- rhombohedral bismuth(0001) surface (space group R-3m, #166), 15.5 Å slab: WC (remark: doubtful: it includes the strain energy of another functional's geometry) surface energy 0.30 J/m² [measured: Bi (phase not stated): mean surface energy 0.55 J/m² (523 K)]
- tetragonal CuSr<sub>2</sub>O<sub>4</sub>(001) surface (space group I4/mmm, #139), 18.6 Å slab: PBE+D3(BJ) calculated band gap 0.00 eV
- SrTe (strontium telluride), (001)-oriented film, thickness ≈ 13 Å, Ca substituted for the outermost Sr: HSE06@PBE calculated band gap 2.72 eV
- C11b Al<sub>2</sub>Fe(100) surface, 7.4 Å slab: GGA-PBEsol (remark: doubtful) surface energy 2.77 J/m²
- monoclinic ordered Hf<sub>0.5</sub>Zr<sub>0.5</sub>PI (space group Pm, #6): LDA energy of mixing from ZrPI and HfPI in the P3m1 structure 0.182 meV/atom
- rocksalt hafnium nitride (space group Fm-3m, #225): GGA-PBE density of states within about 0.4 eV of the Fermi level 0.289 states/eV per atom
- Heusler Rh<sub>2</sub>MnGe (space group Fm-3m, #225): r²SCAN density of states within about 0.2 eV of the Fermi level 0.291 states/eV per atom, mean Fermi velocity 5.674 10⁵ m/s, spin polarisation near the Fermi level 68.57 %, largest spin moment on one atom 3.875 μB
- HfSiO4 (space group Cmmm), (010) surface, 9.8 Å film: rSCAN ionization potential 7.10 eV
- Ca<sub>2</sub>SrPBi, (110)-oriented film, about 9 Å thick, orientation given in the ordered crystal's axes, with arsenic in place of the outermost bismuth: GGA-PBE ionization potential 3.41 eV
- 2H-SiC (space group P63mc), Sb substituting for C, 1 in 24: r²SCAN (remark: doubtful) substitution energy 8.53 eV
- hexagonal ordered Hf<sub>0.5</sub>Zr<sub>0.5</sub>N (space group P-6m2, #187): LDA density of states within about 0.4 eV of the Fermi level 0.255 states/eV per atom
- rhombohedral ordered LiTa<sub>0.5</sub>Nb<sub>0.5</sub>O<sub>3</sub> (space group R3, #146), neutral antisite Li on the Ta sublattice, simulation box of 40 atoms: GGA-PBEsol net spin moment of the cell 4 μB, largest spin moment on one atom 0.777 μB
- LuAuSn (space group F-43m), (110) surface, 4.7 Å film: vdW-DF-C09 (remark: doubtful: it includes the strain energy of another functional's geometry) surface energy 1.47 J/m²
- triclinic ordered K<sub>1.5</sub>Na<sub>1.5</sub>BS<sub>3</sub> (space group P-1, #2), Sb incorporated on the S sublattice (site 2 of 3), sublattice concentration 1/12: GGA-PBEsol lattice constant a 6.849 Å, lattice constant b 7.165 Å, lattice constant c 8.792 Å, mean distance from the doped site to its nearest neighbour 2.216 Å, change in volume per atom 5.650 %
- monoclinic ordered Mg<sub>0.4</sub>Zn<sub>0.6</sub>O (space group Cm, #8), Ag incorporated on the Zn sublattice (site 3 of 3), sublattice concentration 1/9: PBEsol+U net spin moment of the cell 1 μB, largest spin moment on one atom 0.297 μB
- B3 aluminum antimonide(110) surface, 6.6 Å slab: PET-OMat-S (machine-learned potential) surface energy 0.56 J/m²
- orthorhombic VMo<sub>3</sub>S<sub>8</sub> (space group Pmm2, #25): PBE+D3(BJ) density of states within about 0.4 eV of the Fermi level 0.242 states/eV per atom
- alpha-CsCl (space group Pm-3m): PET-OMat-S (machine-learned potential) volume 37.3 Å³ per atom [measured: volume 35.04 Å³/atom (diffraction)]
- zincblende cadmium sulfide (space group F-43m, #216), neutral H interstitial, S-rich limit, 32-atom supercell: AM05 defect formation energy 1.91 eV
- tetragonal Nb<sub>2</sub>CN (space group P4/mmm, #123): MACE-MPA-0 (machine-learned potential) (remark: doubtful: the cell and its end members may not have kept one structure) energy of mixing from NbC and NbN in the Fm-3m structure -3.464 meV/atom
- B4P3N (space group P-43m): SCAN hole mass (harmonic mean over directions) 0.278 m_e, energy of mixing from BN and BP in the F-43m structure 364.7 meV/atom
- Cu2HfP2 (space group P-3m1), (0001) surface, 12.1 Å film: PET-OMAD-S (machine-learned potential) surface energy 0.80 J/m²
- monoclinic Al<sub>6</sub>Sb<sub>5</sub>As (space group Pm, #6), neutral Sb vacancy defect (site 4 of 5), simulation box of 24 atoms: HSE calculated gap between filled and empty levels 0.000 eV
- scheelite-type PbWO4 (space group I41/a), (001) surface, 8.7 Å film: LDA electron affinity 4.24 eV
- monoclinic SnPb<sub>3</sub>I<sub>8</sub> (space group P2/m, #10): PBE+D3(BJ) mean electron mass 0.34 electron masses
- fcc gold: GGA-PBEsol (remark: doubtful) bulk modulus 175 GPa [measured: bulk modulus 165 GPa]
- orthorhombic Al<sub>2</sub>Ga(001) surface (space group Immm, #71), 17.4 Å slab: PET-OMAD-S (machine-learned potential) surface energy 1.03 J/m²
- cubic CoMoSi (space group F-43m, #216), neutral Si vacancy defect, 24-atom cell, chemical potentials of the pure elements: GGA-PBEsol (remark: doubtful: it includes the strain energy of another functional's geometry) defect formation energy 2.48 eV
- MnP-type platinum monogermanide: GGA-PBE density of states within about 0.4 eV of the Fermi level 0.286 states/eV per atom
- IrTeSe (space group Cm): r2SCAN+rVV10 calculated band gap 0.00 eV
- tetragonal strontium stannate (space group I4/mcm, #140): LDA calculated band gap 1.78 eV [measured: SrSnO3 (Pnma): band gap 3.93 eV]
- orthorhombic NiPtW (space group Imm2, #44): GGA-PBE (remark: doubtful: it includes the strain energy of another functional's geometry) energy of formation -0.22 eV per atom